First-principles data

Within DFT (r2SCAN), the (4 0 3̄) face of monoclinic Ni₂Ti₂Hf in No. 12 (non-spin-polarized) is found to have a specific surface energy of 2.00 J/m².
The (0 0 1) face of monoclinic Pa₂ThKO₃N₃ in No. 12 was studied in r2SCAN+rVV10, where its specific surface energy equals 0.47 J/m².
Within r2SCANh, Ag4O2N2S in Pc (no spin) is found to have a calculated direct band gap of 1.68 eV and a theoretical density of 6.44 g cm⁻³.
tetragonal AlHg₂CuSe₄ in No. 82 was studied in HSE06+D3, where its calculated direct band gap equals 0.99 eV, its calculated band gap including spin-orbit coupling equals 0.90 eV, its theoretical density equals 6.92 g cm⁻³ and its ΔE vs. competing phases equals 3 meV atom⁻¹.
Within r2SCAN+rVV10, interstitial H in InAl2As3 in I-4m2 is found to have a binding energy of an extra hydrogen atom to the host lattice of -1.90 eV, a ΔV_rel(H_i) of 2.2 Å^3 and a net spin moment change of the simulation cell after inserting one hydrogen atom of 0.97 μB.
The (1 1 2) face of tetragonal AlZnPt₂ in No. 139 (sites: 1) was studied in RPA, on RPBE's structures, where its E_ads(H) from the RPA equals -0.30 eV.
B1 HfN was studied in DFT (PBEsol), where its cell volume per atom equals 11.4 Å^3/atom. Measurements on it find a volume of 11.53 Å³/atom (diffraction).
monoclinic CuKTeO₅ in No. 11 was studied in r2SCAN+rVV10, where its bulk modulus K equals 51 GPa.
Dy2ZnGa2O7 in Pnnm was studied in DFT (r2SCAN) (remark: 4f moments left out), where its magnetic moment per atom equals 0.00 μ_B/atom.
Within DFT (r2SCAN), Rh2PtIn3 in Immm is found to have a theoretical density of 12.25 g cm⁻³, a ΔE vs. competing phases of 49 meV atom⁻¹, a cohesive energy of 4.46 eV atom⁻¹ and a Fermi-level density of states of 0.28 per eV per atom.
Within RPA, on RPBE's structures, the (001) surface of Nb2ZnAl7 in Amm2 (sites: 1) is found to have an E_ads(H) from the RPA of -0.10 eV, an E_ads(N) from the RPA of -1.54 eV and an E_ads(H) − E_ads(N) (RPA) of 1.43 eV.
Within DFT (r2SCAN), La2NiCu2 in Cmcm is found to have a shear modulus of 16 GPa and a Young's modulus of 44 GPa.
Within DFT (r2SCAN), trigonal Cu₃RbTe₂ in No. 164 is found to have a magnetic moment per atom of 0.00 μ_B/atom.
The (0001) surface of RhBi2 in P31m (sites: 1) was studied in RPA, on RPBE's structures, where its E_ads(O) from the RPA equals 1.49 eV, its adsorption energy of OH in the random phase approximation equals 0.69 eV and its RPA adsorption energy of O relative to that of OH equals 0.81 eV.
SrBiSbO6 in P312 was studied in DFT (r2SCAN), where its shear modulus equals 43 GPa and its Young's modulus equals 112 GPa.
The (10-10) surface of KAc2Te3 in P63/mmc was studied in r2SCAN+rVV10, where its specific surface energy equals 0.58 J/m².
tetragonal Ga₃F₈ in No. 139 was studied in DD-r2SCANH with spin-orbit coupling, where its DD-r2SCANH minimum direct gap minus fundamental gap equals 0.06 eV.
tetragonal CuZr₂Si₂PSe in No. 129 was studied in r2SCAN+rVV10, where its theoretical density equals 5.91 g cm⁻³, its cohesive energy equals 5.55 eV atom⁻¹ and its Fermi-level density of states equals 0.116 per eV per atom.
orthorhombic Zn₄Ru₃Ni₉Ba₇KGeAs₁₅ in No. 25 was studied in DFT (r2SCAN), where its E_form equals -0.69 eV atom⁻¹.
Within r2SCAN+rVV10, the (101̄1) face of rhombohedral Sc₅Te₄Se₄ in No. 160 is found to have a specific surface energy of 0.62 J/m².
Within DFT (r2SCAN), the (1 0 0) face of tetragonal TlAg₂Zn₂As₃O₁₂ in No. 142 (remark: may be polar) is found to have a specific surface energy of 0.80 J/m².
Within DFT (r2SCAN), the (1 0 0) face of tetragonal Th₂Zn₆Y₂O₆S₇ in No. 115 is found to have a specific surface energy of 0.75 J/m².
monoclinic Ir₄Y₄Ca₂Ge₃Si₃ in No. 8 was studied in DFT (r2SCAN), where its cell volume per atom equals 19.7 Å^3/atom.
Ti2O3F2 in Cmmm was studied in r2SCAN+U+rVV10, where its E_form equals -3.40 eV atom⁻¹.